Simulation summary

According to HSE, NbZrN (P4/nmm) (on the lattice of NbMoN) has a calculated energy gap of 0.00 eV.

At the GGA-PBEsol level, A15 V3Al (-0.75% uniaxial strain along [110]) shows a net magnetization of 0.00 Bohr magnetons per atom.

At the GGA-PBEsol level, L12 AgCu3 shows a formation enthalpy of 0.08 eV per atom.

Experiment gives GeTe (Fm-3m) a volume of 26.81 Å³/atom (diffraction). At the GGA-PBEsol level, rhombohedral germanium telluride shows a V/N of 26.2 A^3/atom.

At the HSE level, Ag2ScF5 (Immm) (at 3 GPa) shows a calculated energy gap of 3.44 eV.

At the PET-MAD-S 1.6 (machine-learned potential) level, LiAgSc2Se3Te (P1) shows a bulk elastic modulus of 36 GPa.

According to r²SCAN, CdZn3Se3Te (R3m) (on the lattice of MgZn3Se3Te) has a lowest zone-center optical phonon frequency (negative if imaginary) of 29.83 cm-1.

At the PET-OMat-S (machine-learned potential) level, AlB5N6 (P3m1) (at 2.5 GPa) shows a V/N of 6.7 A^3/atom.

At the AM05 level, CrB-type yttrium monosilicide (Cmcm) (+0.8% uniaxial strain along [100]) shows an average DOS within approximately ±0.2 eV of the Fermi level of 0.535 states/eV per atom and an average Fermi velocity of 4.333 10⁵ m/s.

At the r²SCAN+rVV10 level, BeZn3Se4 (R3m) shows a formation enthalpy of -0.83 eV per atom.

At the SevenNet-l3i5 (machine-learned potential) level, Ag2PdS2 (Cmc2_1) (on the lattice of Na2PdS2) (remark: without LO-TO splitting) shows a top zone-centre optical mode of 304 cm-1.

At the PET-MAD-S 1.6 (machine-learned potential) level, KZn2AlS4 (I-42m) shows a V/N of 22.2 A^3/atom.

At the rMS-RPBEl level, VPtGe (P2_1/m) (remark: doubtful: it includes the strain energy of another functional's geometry) shows a formation enthalpy of -0.51 eV per atom.

In experiments on CdS (P63mc), the volume is 25.12 Å³/atom (diffraction). According to r²SCAN, wurtzite cadmium sulfide has a V/N of 25.4 A^3/atom.

According to HSE, BaAl3Si (I4mm) (on the lattice of BaGa3Si) has a calculated energy gap of 0.00 eV.

According to SevenNet-l3i5 (machine-learned potential), potassium hexafluoroosmate(V) (KOsF6) (R-3m) has a bulk elastic modulus of 19 GPa.

According to r²SCAN, LaFe2P2 (I4/mmm) (at 6 GPa) has a V/N of 15.1 A^3/atom.

According to MACE-MPA-0 (machine-learned potential), Pd7Li (Fm-3m) (on the lattice of Pd7Ni) (remark: without LO-TO splitting) has a top zone-centre optical mode of 295 cm-1.

At the PET-OMat-S+D3(BJ) (machine-learned potential) level, Ga3Al3TeSe2S3 (P31m) (-2% biaxial strain in the (0001) plane) shows a V/N of 23.0 A^3/atom.

According to HSE, InBN2 (P-4m2) (+3% uniaxial strain along [001]) has a calculated energy gap of 1.73 eV.

According to GFN1-xTB (tight binding), In3Al2NP4 (R3m) has a lowest zone-center optical phonon frequency (negative if imaginary) of 34.58 cm-1.

At the r²SCAN level, Ga4Al2N4SbP (Cm) (-1.5% biaxial strain in the (100) plane) shows a unit cell dimension a of 6.022 Å, a b of 10.22 Å, a c-axis lattice parameter of 5.898 Å, a volumetric mass density of 5.241 g/cm^3, a mean NN distance of 2.003 Å and a shortest center-to-vertex distance in the N coordination polyhedron of 1.884 Å.

At the r²SCAN level, RbClF2 (R-3m) shows a lowest zone-center optical phonon frequency (negative if imaginary) of 62.63 cm-1, an average ε_∞ of 2.008, a n_∞ (orientational average) of 1.417 and an optical birefringence (extraordinary minus ordinary) of 0.237.

According to GGA-PBEsol, Fe4Al3Si (P4/mmm) has a lowest zone-center optical phonon frequency (negative if imaginary) of 139.3 cm-1.

At the r²SCAN level, Pt4AgTiCu4 (Pmmm) (-4.5% biaxial strain in the (100) plane) shows a unit cell dimension a of 3.030 Å, a b of 3.407 Å, a c-axis lattice parameter of 13.28 Å, a volumetric mass density of 14.41 g/cm^3, a mean NN distance of 2.597 Å and a shortest center-to-vertex distance in the Pt coordination polyhedron of 2.605 Å.

At the r²SCAN level, Sr3TaVO8 (R3m) shows a V/N of 14.9 A^3/atom.

According to LDA, TaCr2Mn (F-43m) (-1.2% biaxial strain in the (111) plane) has an average DOS within approximately ±0.2 eV of the Fermi level of 0.705 states/eV per atom and an average Fermi velocity of 2.320 10⁵ m/s.

According to r²SCAN+SOC, WRu2Ag (Cmcm) has an average DOS within approximately ±0.2 eV of the Fermi level of 0.958 states/eV per atom.

In experiments on Si (P63/mmc), the band gap is 1.2 eV (4-layer polytype, optical transmission). At the B3LYP level, hexagonal diamond silicon (P6_3/mmc) shows a calculated energy gap of 1.68 eV.

At the GGA-PBEsol level, SrMgZn2F8 (Cmmm) (+2.4% biaxial strain in the (001) plane) shows a V/N of 13.5 A^3/atom.

At the HSE level, KAcPb2Se4 (I4/mmm) shows a unit cell dimension a of 6.277 Å, a c-axis lattice parameter of 12.65 Å, a volumetric mass density of 6.641 g/cm^3, a mean NN distance of 3.112 Å and an average distance d_avg from Pb to the 6 nearest atoms of 3.147 Å.

According to r²SCAN, GaAl3Sb3As (Pmm2) (-0.75% biaxial strain in the (100) plane) has a strain energy E_s of 1.241 meV per atom and an average in-plane stress (σ_xx + σ_yy)/2 (tensile > 0) of -0.965 GPa.